formula & space group & system & theory & remark & result & experimental value \\
\hline
HfSi & Cmmm & on the lattice of TiSi & PBEsol & - & lowest zone-center optical phonon frequency (negative if imaginary) 180.4 cm-1 & - \\
In2Sb2SeTe5 & Cm & - & PET-OMAD-S (machine-learned potential) & - & lowest zone-center optical phonon frequency (negative if imaginary) 37.22 cm-1 & - \\
B3Al2Sb5 & I-4m2 & ε_biax = +0.5% in the (001) plane & LAK & - & calculated band gap E_g 0.44 eV & - \\
CuZnAlSb2 & Pmmm & - & r²SCAN & - & N(E_F) 0.404 states/eV per atom & - \\
FeCoPdMn & Pmmm & - & PBEsol & - & mean magnitude of the group velocity on the Fermi surface 3.241 10⁵ m/s; spin polarisation near the Fermi level -53.95 %; max. atomic spin moment m_s 3.416 μ_B & - \\
Mg2CdCuO4 & P4mm & - & rev-vdW-DF2 & - & mean atomic volume 11.2 Å³ per atom & - \\
LiNbO3-type ZnGeO3 & R3c & +2% biaxial strain in (10-10), no Poisson relaxation & LDA & - & hole effective mass (harmonic mean over directions) 2.446 mₑ; E(ε) − E(0) 10.86 meV atom⁻¹; ⟨σ_∥⟩ (tension positive) 8.922 GPa & - \\
MgCdSnGeO6 & R3 & ε_biax = +3% in the (0001) plane & PBEsol & - & calculated band gap E_g 1.31 eV & - \\
Mg2Zn2S3Se & P3m1 & +2.4% biaxial strain in (10-10), no Poisson relaxation & PBEsol & - & m_e* 0.18 mₑ & - \\
ZnGeO2 & P4mm & - & LAK & doubtful: it includes the strain energy of another functional's geometry & ΔH_f -1.21 eV/atom & - \\
Sn2ZnF6 & Immm & - & PET-MAD-S 1.6 (machine-learned potential) & - & lowest zone-center optical phonon frequency (negative if imaginary) -104.8 cm-1 & - \\
MgNd2Cu2 & P4/mbm & -2.4% biaxial strain in the (001) plane & PBEsol & - & mean atomic volume 21.9 Å³ per atom & unstrained MgNd2Cu2 (P4/mbm): volume = 23.26 Å³/atom (diffraction) \\